DFT results

Crystal, Space group, experimental value, Method, Result
orthorhombic SnS, Pnma, volume = 24.31 Å³/atom (diffraction), rVV10, volume 26 A^3/atom
Y2ScGaN4, R-3m, -, TPSS, conduction-band effective mass 0.30 m_e